Computed values

PET-OMAD-S+D3(BJ) (machine-learned potential) gives As2 Se3 (C2/m, No. 12) (-2% axial strain in the [010] direction) a mean atomic volume of 21.2 Å3/atom. When unstrained As2 Se3 (C2/m) is measured, the volume is 23.13 Å³/atom (diffraction).

GGA-PBEsol predicts that AgCuPS4 (I-4) (-0.75% biaxial strain in the (001) plane) has a mean atomic volume of 20.7 Å3/atom.

HSE predicts that beta-cristobalite SiO2 (I-42d) has a m_e* of 0.56 mₑ. Experimentally, SiO2 (amorphous) has an electron mass of 0.5 m_e (film, tunnelling effective mass, thermally grown thin oxide, Fowler-Nordheim tunnelling).

vdW-DF-cx predicts that Al4 Co2 Fe1 (I4mm, No. 107) has a N(E) within ~0.2 eV of E_F of 0.511 states/eV per atom, a DOS spin polarization near E_F of -11.08 % and a highest spin moment of any atom of 2.069 μ_B.

M05-2X gives CSi5 (C222) a calculated smallest direct gap of 2.423 eV.

rev-vdW-DF2 gives Cl1 Co1 Fe1 P1 (Pmm2, No. 25) a mean atomic volume of 16.1 Å3/atom.

DFT-LDA gives Cu1 Ga1 Mg1 Te3 (Cm, No. 8) a hole effective mass (harmonic mean over directions) of 0.181 mₑ.

r²SCAN gives LiBa4Bi3O12 (Im-3m) a mean atomic volume of 15.4 Å3/atom.

PET-OMat-S (machine-learned potential) predicts that Ag1 Cd1 F3 (Pm-3m, No. 221) has a bulk modulus B_0 of 60 GPa.

PET-OMat-S (machine-learned potential) gives Al3 Ni2 Ru3 Ti2 (P4mm, No. 99) (remark: without LO-TO splitting) an ω_max(Γ) of 391 cm-1.

PBEsol+SOC gives Fe1 Ga1 Mo2 N1 (P4/mmm, No. 123) (fixed Cr₂FeGaN cell) (remark: doubtful: a control may not isolate what it is meant to, or may not be quite as described) a N(E) within ~0.2 eV of E_F of 0.524 states/eV per atom, a highest spin moment of any atom of 1.401 μ_B and a largest magnitude of the atomic orbital moment μ_L of 0.077 μ_B.

MS2 gives Ag3 Ba2 O6 Y1 (P4/mmm, No. 123) (at 16 GPa) a N(E) within ~0.4 eV of E_F of 0.104 states/eV per atom.

GGA-PBEsol predicts that C4 Nb2 Si1 Ta1 (P3m1, No. 156) (P3m1 ordered phase, 10% dissimilar pairs) has a formation enthalpy of 0.09 eV atom⁻¹.

evGW@r²SCAN gives Al3 In1 P4 (Amm2, No. 38) a calculated bandgap energy of 2.29 eV.

HSE gives Y4FeRuCo2 (Pm) (+1.5% biaxial strain in the (010) plane) (remark: doubtful: the cell isn't fully relaxed) a magnetic moment per atom of 0.60 Bohr magnetons per atom.

SCAN gives dehydroxylated pyrophyllite (Al₂Si₄O₁₁) (P-1, No. 2) (remark: doubtful: it includes the strain energy of another functional's geometry) a formation enthalpy of -3.15 eV atom⁻¹.

GFN1-xTB (tight binding) gives Nb4 S7 Te1 (P3m1, No. 156) (+2.25% shear, axes [11-20] and [0001]) (remark: doubtful: it relaxed to a cell whose proportions differ from the given one's by over 8%) a N(E) within ~0.4 eV of E_F of 0.889 states/eV per atom, a strain energy of -22.99 meV per atom and a shear stress of 0.771 GPa.

DFT-LDA gives C2 Pb1 Si2 (R3m, No. 160) a N(E) within ~0.2 eV of E_F of 0.204 states/eV per atom.

GGA-PBEsol gives CuAlS2 (R3m) an energy at which optical absorption first reaches 10 per micrometre of 2.687 eV, a reflectivity at 589 nm of 28.83 %, a real part of the complex refractive index at 589 nm of 3.308, a k (589 nm) of 0.180, a real part of the complex refractive index at 193 nm of 2.928 and a k (193 nm) of 2.086. In experiments on CuAlS2 (chalcopyrite, I-42d), the refractive index is 2.4.

PBEsol+DMFT predicts that S6 Sn1 Ta1 V1 (P312, No. 149) has a largest long-lived d-shell local moment in the paramagnetic state of 1.310 μ_B, a max. instantaneous d moment of 2.101 μ_B and a quasiparticle mass renormalisation of 2.214.

GGA-PBEsol predicts that Cu1 Hf1 Mn2 (P4/mmm, No. 123) (remark: without LO-TO splitting) has an ω_max(Γ) of 217 cm-1.

r²SCAN gives Mg2SSe (I41/amd) a mean atomic volume of 19.0 Å3/atom.

HSE gives S2 Sc2 Te1 (Immm, No. 71) an a-axis lattice constant of 3.906 Å, a b lattice parameter of 5.091 Å, a c-axis length of 12.63 Å, a theoretical density of 3.723 g/cc, a mean distance to the closest neighbouring atom of 2.636 Å and a minimum first-shell distance around Te of 2.902 Å.

GGA-PBEsol gives Fe9Al2Pt (P-3m1) a magnetic moment per atom of 1.66 Bohr magnetons per atom.